GGA-PBE gives Ti$_6$OsAs (Pm-3, No. 200) a net magnetic moment μ of 0.00 μB per atom.

r2SCAN meta-GGA predicts that TiWB$_2$ (I4$_1$md, No. 109) has a volumetric mass density of 10.27 g/cm^3, an energy relative to competing phases of 29 meV per atom, a cohesive energy per atom of 7.07 eV atom⁻¹ and a DOS(E$_F$) of 0.21 per eV per atom.

r2SCAN meta-GGA predicts that Li$_4$Mg$_3$O$_5$ (R-3m, No. 166) has an average volume per atom of 8.5 Å3/atom.

r2SCAN meta-GGA gives wurtzite CdS (P6$_3$mc, No. 186) a volumetric mass density of 4.72 g/cm^3 and an energy relative to competing phases of -416 meV per atom. When it is measured, the density is 4.82 g/cm³ (300 K).

r²SCAN+U gives La$_2$NiTiO$_6$ (P2$_1$/c, No. 14) a volumetric mass density of 6.55 g/cm^3 and an energy relative to competing phases of -28 meV per atom.

r²SCAN+rVV10 gives Si$_2$O$_3$(OH)$_2$·3H$_2$O (P1, No. 1) an average volume per atom of 10.8 Å3/atom.

the learned potential PET-MAD (on structures that it relaxed and DFT didn't) gives Hf3ZrC4 (Pm-3m) (ion: Cu, by: interstitial) a ML-potential diffusion barrier for interstitial Cu of 2.06 eV and a 3D migration barrier of interstitial Cu (machine-learning potential) of 2.06 eV.

r²SCAN linear response gives SrFeVO5 (C2/c) (transition: Néel) a Curie-Weiss temperature from linear response of -739 K, a magnon bandwidth from linear-response theory of 90 meV and a linear-response magnon speed of 47.6 km/s.

GW (G₀W₀@r²SCAN) predicts that HgCl (P2$_1$/c, No. 14) (start: r²SCAN) has a computed band gap of 4.21 eV. In the lab, HgCl (I4/mmm) shows a band gap of 3.5 eV.

r2SCAN meta-GGA predicts that EuIr$_3$P (P4/nmm, No. 129) has a maximum local moment m$_{max}$ of 6.53 μ_B, a spontaneous magnetization of 0.84 T, an abs((N_↑ − N_↓)/(N_↑ + N_↓)) at E$_F$ of 44 % and a ferromagnetic stabilization energy relative to the lowest competing magnetic order of 8.6 meV per magnetic atom.

a learned potential, on a structure that the potential relaxed and DFT didn't predicts that TiNi4B2 (P42/mnm) has a mean atomic volume of the structure optimised with a machine-learned potential and not with DFT of 9.83 Å3/atom, a ΔE$_f$ with both energy and relaxation from an ML potential instead of DFT of -0.369 eV atom⁻¹ and a MLIP energy above competing phases (MLIP-relaxed structure, no DFT relaxation) of 148 meV per atom.

HSE06 hybrid DFT predicts that tetragonal AgGaS$_2$ has a computed direct band gap of 2.23 eV, a volumetric mass density of 4.61 g/cm^3 and an energy relative to competing phases of -90 meV per atom. As measured, it has a band gap of 2.7 eV and a density of 4.72 g/cm³ (chalcopyrite, X-ray).

r²SCAN+rVV10 gives CsMgBr3 (Pm-3m, No. 221) a bulk elastic modulus of 31 GPa.

HSE06 hybrid DFT gives K4Na2S3 (Ama2) a computed direct band gap of 3.25 eV.

r²SCAN+rVV10 gives CsTl$_3$Te$_4$ (P4/mcc, No. 124) (spin-paired calculation) a bulk elastic modulus of 22 GPa.

GGA-PBE gives K$_2$SiH$_6$ (Fm-3m, No. 225) a net magnetic moment μ of 0.00 μB per atom.

r2SCAN meta-GGA predicts that Ca$_2$YF$_7$ (P-1, No. 2) has a net magnetic moment μ of 0.00 μB per atom.

r²SCAN+rVV10 gives NaB(OH)$_4$ (P2$_1$2$_1$2$_1$, No. 19) an average volume per atom of 8.0 Å3/atom. When NaB(OH)4 (P21/c) is measured, the volume is 8.88 Å³/atom (diffraction).

GGA-PBE predicts that Lu2SCl4 (P-1) has a net magnetic moment μ of 0.00 μB per atom.

HSE06 hybrid DFT gives NaScGe2O6 pyroxene a computed band gap of 5.63 eV.

r2SCAN meta-GGA predicts that Fe$_2$Be$_3$Ga (R-3m, No. 166) has an average volume per atom of 10.0 Å3/atom.

r²SCAN+rVV10 predicts that CsFe2F6 (Imma) has an average volume per atom of 15.7 Å3/atom. In experiments on CsFe2F6 (Pnma), the volume is 15.69 Å³/atom (298 K, diffraction).

r²SCAN0 gives Rb$_3$YCl$_6$ (R-3, No. 148) an average volume per atom of 35.3 Å3/atom.

r2SCAN meta-GGA gives Y2V2O7 (Fd-3m) a volumetric mass density of 5.21 g/cm^3, an energy relative to competing phases of 51 meV per atom and a cohesive energy per atom of 6.65 eV atom⁻¹.